Calculations on tetragonal Lu2ZrP3 (I4/mmm) with r2SCAN yield a D_calc of 7.406 g/cm³, an average nearest-neighbor distance of 2.691 Å and a mean interatomic distance between lutetium and its 6 nearest neighbouring atoms of 2.720 Å.
With OFR2, we obtain for orthorhombic AgPdSn (Imm2) (remark: doubtful: it includes the strain energy of another functional's geometry) a formation enthalpy of -0.22 eV atom⁻¹.
With HSE12s, we obtain for cubic TiNiCuAl (F-43m) (+1% biaxial strain in the (001) plane) (remark: without LO-TO splitting) a highest phonon wavenumber at q = 0 (without LO–TO splitting) of 318 cm^-1.
With PBEsol, we obtain for Y2Se3 (C2/m) a cell volume per atom of 27.7 Å3/atom.
Calculations on rhombohedral MgYInSiO6 (R3) with PBEsol yield an electron band mass of 0.36 mₑ.
With PBEsol, we obtain for CaSc2ZrO6 (R3) an electron band mass of 2.62 mₑ.
Calculations on monoclinic PtAu2 (C2/m) (+1.2% uniaxial strain along [100]) with PBEsol yield a softest optical mode frequency at q = 0 (negative if unstable) of 78.37 cm^-1.
Calculations on orthorhombic CaMgSeS (Amm2) (-3.6% uniaxial strain along [010], other dimensions held) with MACE-MPA-0 (machine-learned potential) yield a softest optical mode frequency at q = 0 (negative if unstable) of -137.2 cm^-1.
Calculations on AlB2-type MgB2 with AM05 yield a cell volume per atom of 9.5 Å3/atom. In the lab, it shows a volume of 9.68 Å³/atom (diffraction).
Calculations on HgTe (P42/mnm) with HSE03 yield a computed electronic band gap of 0.00 eV. Measurements on HgTe (F-43m) find a band gap of 0 eV (a semimetal, at an unstated temperature).
Calculations on monoclinic In2SnGeTe4 (P2/m) with r2SCAN yield a cell volume per atom of 29.8 Å3/atom.
Calculations on tetragonal Sc5TiIn2N2 (I4/mmm) with PBEsol yield a formation enthalpy of -1.18 eV atom⁻¹.
Calculations on InMnVBr6 (P312) with HSE06 yield a cell volume per atom of 28.6 Å3/atom.
Calculations on monoclinic MgAs2O4 (C2/m) with PBEsol yield a bulk modulus B of 30 GPa.
With HSE06, we obtain for Cs2RbInF6 (Fm-3m) a computed smallest valence-to-conduction band gap at the same k-point of 7.915 eV.
Calculations on Rb4SeTe (R-3m) with r2SCAN yield a formation enthalpy of -1.23 eV atom⁻¹.